DFT results

Compound	Symmetry	Method	Result	measured
base-centered orthorhombic (BCO) NiTi	-	GGA-PBEsol	volume 13.3 Å³ per atom	NiTi (P21/m): volume = 13.68 Å³/atom (diffraction)
wurtzite CdS	P63mc	SCAN	hole mass (harmonic mean over directions) 0.391 m_e	hole mass = 0.8 m_e (density-of-states)